Simulation summary

Q: What does MACE-MPA-0 (machine-learned potential) give for Zr2Mo5CrN8 (P2/m) (under 6 GPa)?
A: The volume is 10 Å³/atom.

Task: estimate the PBEsol result for Si3C2Ge (P3m1) (under 20 GPa).
Answer: volume 12 Å³/atom

Task: estimate the vdW-DF-cx result for K2PbO3 (potassium plumbate) (Cmc21).
Answer: volume 19 Å³/atom
Experimentally, K2PbO3 (P63/mcm) has a volume of 15.87 Å³/atom (diffraction).

Task: estimate the PBE+D3(BJ) result for monoclinic indium monoselenide.
Answer: volume 26 Å³/atom

Task: estimate the GFN1-xTB (tight binding) result for cubic aluminum arsenide ((001) in-plane biaxial strain of -1.5%).
Answer: volume 21 Å³/atom
In the lab, unstrained AlAs (F-43m) shows a volume of 22.67 Å³/atom (diffraction).

Q: What does PET-MAD-S 1.6 (machine-learned potential) give for Ta3V7Ge6 (P-62m)?
A: The volume is 15 Å³/atom.

Q: What does PBE+D3(BJ) give for WSTe (R3m)?
A: The volume is 20 Å³/atom.

Task: estimate the PBE result for ZnSnO3 (zinc metastannate) (R3c) (uniaxial strain ∥ [0001]: +0.75%).
Answer: volume 12 Å³/atom

Q: What does PET-MAD-S 1.6+D3(BJ) (machine-learned potential) give for YInN2 (P4/nmm) (+1.6% uniaxial strain along [110])?
A: The volume is 14 Å³/atom.

Task: estimate the r²SCAN result for ZrVC2 (C2/m) (uniaxial strain ∥ [100]: +1.6%).
Answer: volume 11 Å³/atom

Task: estimate the r²SCAN result for Al3InN4 (Cm).
Answer: volume 12 Å³/atom

Q: What does PBE give for rutile (titania) ((001) in-plane biaxial strain of +2.4%)?
A: The volume is 11 Å³/atom.
As measured, unstrained TiO2 (P42/mnm) has a volume of 10.38 Å³/atom (diffraction).

Task: estimate the LDA result for GeSe2 (germanium diselenide) (P-3m1).
Answer: volume 21 Å³/atom

Q: What does PBE give for SnSi4C5 (R3m) ((0001) in-plane biaxial strain of +1%)?
A: The volume is 12 Å³/atom.

Q: What does r²SCAN give for C15 RbBi2?
A: The volume is 37 Å³/atom.

Q: What does MACE-MPA-0+D3(BJ) (machine-learned potential) give for HfZr3O8 (P1) ((001) in-plane biaxial strain of -4.5%)?
A: The volume is 11 Å³/atom.

Task: estimate the PET-MAD-S 1.6+D3(BJ) (machine-learned potential) result for Hg7S5Se2 (I-4m2).
Answer: volume 27 Å³/atom

Q: What does PET-OMAD-S (machine-learned potential) give for Na2AuInP2 (P-4m2)?
A: The volume is 21 Å³/atom.

Q: What does optB88-vdW give for TiCl4 (titanium(IV) chloride) (P2/c)?
A: The volume is 25 Å³/atom.
Measurements on TiCl4 (P21/c) find a volume of 29.62 Å³/atom (150 K, diffraction).

Q: What does SevenNet-l3i5 (machine-learned potential) give for SrAl2SnO6 (R32)?
A: The volume is 11 Å³/atom.

Task: estimate the PBE result for Pt3NiAl4 (R3) (-1.5% uniaxial strain along [11-20]).
Answer: volume 14 Å³/atom

Q: What does r²SCAN give for Sn3Ge2 (P4/mbm) (uniaxial strain ∥ [110]: -0.5%)?
A: The volume is 24 Å³/atom.

Task: estimate the PBE result for ScN (scandium mononitride) (P63/mmc) ((0001) in-plane biaxial strain of +1.5%).
Answer: volume 14 Å³/atom
When unstrained ScN (Fm-3m) is measured, the volume is 11.39 Å³/atom (diffraction).

Q: What does PET-OMAD-S (machine-learned potential) give for BaCdSb2 (I4/mmm) ((001) in-plane biaxial strain of -4.5%)?
A: The volume is 29 Å³/atom.